Simulation summary

2H-BaNiO3 in P63/mmc, +2% biaxial strain in the (11-20) plane
functional: PBEsol
atomic volume: 13.3 Å3/atom
lab value: unstrained BaNiO3 (P63/mmc): volume = 13.20 Å³/atom (diffraction)

MgZrCuRh in P-42m
functional: HSEsol+SOC
atomic volume: 16.0 Å3/atom

Sr$_2$IrPt$_3$In$_4$ in P$\bar{4}$m2, tetragonal, at 1.5 GPa
functional: r2SCAN
atomic volume: 22.6 Å3/atom

CoW in Pm$\bar{3}$m, cubic
functional: PBEsol
remark: not the ground state
atomic volume: 13.1 Å3/atom

Ba$_2$CoCuN$_2$ in Pmmm, orthorhombic
functional: PET-OMat-S (machine-learned potential)
atomic volume: 19.4 Å3/atom

AuCuZn2 in Pmmn
functional: HSE06
atomic volume: 14.6 Å3/atom
lab value: AuCuZn2 (Fm-3m): volume = 14.38 Å³/atom (diffraction)

MgCoNi3O8 in R-3m
functional: r2SCAN
atomic volume: 10.0 Å3/atom

Ag2PdO2 in Immm, +2% biaxial strain in the (010) plane
functional: PBEsol
atomic volume: 13.6 Å3/atom
lab value: unstrained Ag2PdO2 (Immm): volume = 13.56 Å³/atom (diffraction)